Calculated properties

- BaSiB2O6 (space group P21/c): r2SCAN meta-GGA computed least direct gap 6.14 eV
- CoNa₄O₄ (space group #114): GGA-PBE computed least direct gap 0.76 eV
- WPbBaO₅ (space group #12): HSE06 hybrid DFT computed least direct gap 3.80 eV
- Ba₂CsF₅ (space group #44): HSE06 hybrid DFT computed least direct gap 7.54 eV
- Al₄InAgSe₈ (space group #5): HSEsol computed least direct gap 1.75 eV, density 4.58 g/cm³, energy above competing phases 12 meV/atom
- Ba₂TlBr₅ (space group #140): HSE06 hybrid DFT computed least direct gap 4.68 eV
- CrKF₃ (space group #140): GGA-PBE computed least direct gap 1.06 eV
- RbNiPdF5 (space group Amm2): r2SCAN+U computed least direct gap 1.61 eV
- alpha-TiNI (space group Pmmn): r2SCAN+D4 computed least direct gap 0.08 eV
- LiSrInAs2 (space group I-4m2): HSE06 hybrid DFT computed least direct gap 0.66 eV
- Be₂LiKAs₂ (space group #164): HSE06 hybrid DFT computed least direct gap 2.25 eV
- TaI₄ (space group #36): HSE06 hybrid DFT computed least direct gap 1.26 eV, computed band gap with spin-orbit coupling 0.98 eV
- TlS (space group #5): r2SCAN+rVV10 computed least direct gap 1.30 eV [experiment: band gap 0.9 eV (thermal gap from electrical transport)]
- OsLa₂LiO₆ (space group #12): HSE06 hybrid DFT computed least direct gap 2.60 eV, density 7.74 g/cm³, energy above competing phases 14 meV/atom
- Mn₂CaF₆ (space group #15): HSE06 hybrid DFT computed least direct gap 5.81 eV
- TbLiO₂ (space group #1): r2SCAN meta-GGA (remark: 4f levels left out) computed least direct gap 4.61 eV
- Zr₃O₄S₂ (space group #139): HSE06 hybrid DFT computed least direct gap 2.51 eV
- AgRbGe₂S₅ (space group #17): r2SCAN meta-GGA computed least direct gap 2.29 eV
- MoCaN₂ (space group #160): HSE06 hybrid DFT computed least direct gap 1.92 eV
- spinel WAg₂O₄: HSE06 hybrid DFT computed least direct gap 3.31 eV [experiment: band gap 3.21 eV (powder, diffuse reflectance)]
- Ta₂Hf₂O₉ (space group #2): HSE06 hybrid DFT computed least direct gap 4.85 eV, density 10.81 g/cm³
- MgCaP₂Se₆ (space group #2): r2SCAN+rVV10 computed least direct gap 2.43 eV
- HoRbS₂ (space group #166): HSE06 hybrid DFT (remark: 4f levels left out) computed least direct gap 3.89 eV
- BiAgOS (space group #129): HSE06 hybrid DFT computed least direct gap 1.76 eV